We ran PBEsol on tetragonal Ru-Pt-Ag-Al compound Ru2PtAgAl (I4mm, No. 107) (uniaxially strained by +1.5% along [110]) (remark: doubtful) and found that its strain energy per atom is 1.690 meV per atom. When tetragonal ordered Hf0.75Ti0.25C (P4/mmm, No. 123) is calculated with PBEsol, the cell volume per atom is 11.7 Å³ per atom. We ran PBEsol on cubic Mn-Co-Ni-Pb compound MnCoNiPb (F-43m, No. 216) (lattice fixed to that of MnCoNiSn) and found that its calculated band gap E_g is 0.00 eV. We ran GW (G₀W₀@PBE) on orthorhombic CaMgAsBr (Pmm2, No. 25) and found that its calculated smallest valence-to-conduction band gap at the same k-point is 2.196 eV. We ran PET-OMat-S (machine-learned potential) on a sheet of WSeTe (biaxial strain ε_∥ = +2%) and found that its strain energy per atom is 10.18 meV per atom and its mean normal membrane stress (tension positive) is 2.274 N/m. When BiSbTe3 (R3m) (at 4.5 GPa) is calculated with HSEsol, the calculated smallest valence-to-conduction band gap at the same k-point is 0.162 eV. We ran PBE on FeNiSi2 (P21) (-3% biaxial strain in the (001) plane) and found that its cell length a is 4.320 Å, its b-axis lattice constant is 4.341 Å, its lattice parameter c is 4.585 Å, its crystal density is 6.594 g cm⁻³, its avg. NN distance r_NN is 2.276 Å and its shortest Fe–neighbor distance in the first coordination shell is 2.255 Å. We ran PET-OMat-S (machine-learned potential) on trigonal ordered Sn0.375Ge0.625 (P3m1, No. 156) ((0001) in-plane biaxial strain of -0.5%) and found that its strain energy per atom is 0.542 meV per atom and its ⟨σ_∥⟩ (tension positive) is -0.602 GPa. We ran PBEsol on a sheet of zirconium telluride (ZrTe2) (biaxial strain ε_∥ = +0.75%) and found that its avg. NN distance r_NN is 2.887 Å, its distance between the outermost atomic planes is 3.605 Å, its shortest Zr–neighbor distance in the first coordination shell is 2.887 Å and its longest Zr–X distance (X = first-shell neighbor) is 2.887 Å. We ran r²SCAN on rhombohedral ordered Sc0.5Al0.5N (R-3m, No. 166) (uniaxially strained by +1% along [11-20]) and found that its calculated smallest valence-to-conduction band gap at the same k-point is 3.009 eV. When tetragonal GeV2Te4 (I-4m2, No. 119) is calculated with PBEsol, the net spin moment is 0.57 μB/atom. We ran PBE on L10 MnIr and found that its heat of formation is -0.25 eV atom⁻¹. We ran PBEsol on orthorhombic CdZnGeO4 (Imma, No. 74) (lattice fixed to that of CdZnSnO4) and found that its m_h* (harmonic average over directions) is 1.165 m0. We ran PBEsol on rhombohedral silver aluminum platinum oxide (AgAlPt3O8) (R3m, No. 160) ((0001) in-plane biaxial strain of +1%) and found that its average electron effective mass is 1.08 m0. When beta-InSe (P63/mmc) is calculated with PBE+D3(BJ) (remark: without LO-TO splitting), the ω_max(Γ) is 225 1/cm. In experiments on it, the highest zone-centre phonon is 227 cm⁻¹ (micro-Raman at room temperature). We ran rVV10 on L12 Cu3Ag ((001) in-plane biaxial strain of -2%) and found that its calculated band gap E_g is 0.00 eV. We ran r2SCAN+D3(BJ) on hexagonal Mg-Au compound Mg3Au (P63/mmc, No. 194) and found that its average DOS within approximately ±0.2 eV of the Fermi level is 0.289 states/eV per atom. We ran PBEsol on monoclinic Ru-Ni compound Ru2Ni (C2/m, No. 12) and found that its cell length a is 9.480 Å, its b-axis lattice constant is 2.661 Å, its lattice parameter c is 6.114 Å, its crystal density is 11.58 g cm⁻³, its avg. NN distance r_NN is 2.539 Å and its β (conventional cell) is 104.1 degrees. We ran PW91 on matlockite-type BaFI (P4/nmm, No. 129) and found that its cell volume per atom is 30.1 Å³ per atom. In experiments on BaFI (P4/nmm), the volume is 28.74 Å³/atom (diffraction). We ran PET-OMat-S (machine-learned potential) on trigonal ordered Hg0.25Zn0.75S (P3m1, No. 156) ((0001) in-plane biaxial strain of +1.5%) and found that its cell volume per atom is 22.2 Å³ per atom. When InBAs2 (P-4m2) (+1.5% biaxial strain in the (001) plane) is calculated with r²SCAN (remark: doubtful: the gap is so narrow that the bands may be crossed or inverted), the calculated smallest valence-to-conduction band gap at the same k-point is 0.017 eV. We ran WC on a sheet of chromium bromide (CrBr3) (biaxial strain ε_∥ = +1%) and found that its net spin moment is 0.75 μB/atom. When tetragonal rutile SnO2 is calculated with PET-MAD-S 1.6 (machine-learned potential) (remark: without LO-TO splitting), the ω_max(Γ) is 760 1/cm. As measured, it has a highest zone-centre phonon of 773 cm⁻¹ (rutile (cassiterite), Raman). We ran PBE0 on orthorhombic In3PAs2 (C2221, No. 20) and found that its calculated band gap E_g is 1.34 eV. When In3PAs2 (alloy, F-43m) is measured, the band gap is 0.7 eV (0 K, transmission edge and photoluminescence).